At the SevenNet-0 (machine-learned potential) level, HfNbMo in Imma shows an arithmetic mean of the Voigt and Reuss shear moduli of 25.96 GPa, an isotropic Young's modulus in the Voigt–Reuss–Hill (VRH) scheme of 74.14 GPa, a ν_H of 0.428, an isotropic aggregate V_P of 4.427 km s⁻¹, a polycrystalline transverse sound velocity of 1.570 km s⁻¹ and a Θ_D (elastic) of 198.0 K. At the MACE-MPA-0 (machine-learned potential) level, TaNbTe2 in P-62m (remark: doubtful: it relaxed to a cell whose proportions differ from the given one's by over 8%) shows an arithmetic mean of the Voigt and Reuss shear moduli of 58.40 GPa, an isotropic Young's modulus in the Voigt–Reuss–Hill (VRH) scheme of 155.1 GPa, a highest phonon frequency at q = 0 for the cell used in the calculation of 179.8 1/cm, a ν_H of 0.328, an isotropic aggregate V_P of 4.636 km s⁻¹ and a polycrystalline transverse sound velocity of 2.348 km s⁻¹. At the PET-OMAD-S (machine-learned potential) level, zincblende BP in F-43m shows an arithmetic mean of the Voigt and Reuss shear moduli of 133.6 GPa, an isotropic Young's modulus in the Voigt–Reuss–Hill (VRH) scheme of 313.4 GPa, an elastic stiffness c11 of 300.2 GPa, an elastic stiffness c12 of 89.27 GPa, an elastic stiffness c44 of 156.6 GPa and a ν_H of 0.173. In experiments on it, the shear modulus is 136 GPa, the Young's modulus is 324 GPa, the C11 is 354 GPa (single crystal, picosecond interferometry at room temperature), the C12 is 100 GPa (zincblende, 298 K, Brillouin scattering), the C44 is 190 GPa (single crystal, picosecond interferometry at room temperature) and the Poisson's ratio is 0.19. According to PBEsol, SnPb3STe2Se in Pm has an arithmetic mean of the Voigt and Reuss shear moduli of 22.49 GPa, an isotropic Young's modulus in the Voigt–Reuss–Hill (VRH) scheme of 57.76 GPa, a highest phonon frequency at q = 0 for the cell used in the calculation of 185.1 1/cm, an alloy formation enthalpy from the Pmm2 parent compounds SnPb3STe3 and SnPb3SSe3 of 4.446 meV atom⁻¹, a ν_H of 0.284 and an isotropic aggregate V_P of 3.126 km s⁻¹.